Computed values

Compound; Space group; System; Method; Remark; Result; expt.
YInS2; R3m; -; vdW-DF3-opt2; -; atomic volume 25.4 Å³/atom; -
Ba3Zr2TaO9; P-3m1; F substituting for O (next to 2 Zr), 1 in 18; DFT (PBEsol); -; density of states within about 0.4 eV of the Fermi energy 0.214 states/eV per atom; -
HfNbCN; P3m1; neutral Hf vacancy (next to 6 N), 32-atom cell; hybrid DFT (HSE06); -; density of states within about 0.4 eV of the Fermi energy 0.271 states/eV per atom; -
NbMo3C2N2; P-6m2; neutral point defect v_N, 32-atom cell, μi = μi(pure element); mBEEF; doubtful: it includes the strain energy of another functional's geometry; E_f 2.99 eV; -
Ti2VMo5; I4/mmm; -; r2SCAN+D3(BJ)-ATM; -; density of states within about 0.4 eV of the Fermi energy 1.007 states/eV per atom; -
FrAlGe; P4/nmm; (100)-oriented surface, 10.8 Å thin film; PET-MAD-S 1.6 (machine-learned potential); -; surface energy 0.34 J/m²; -
CoCu8; I4/mmm; (001) surface, 7.1 Å film; vdW-DF-C09; doubtful; workfunction 4.52 eV; -
AgBF5; P4/n; -; SevenNet-l3i5 (machine-learned potential); -; atomic volume 13.6 Å³/atom; volume = 12.86 Å³/atom (diffraction)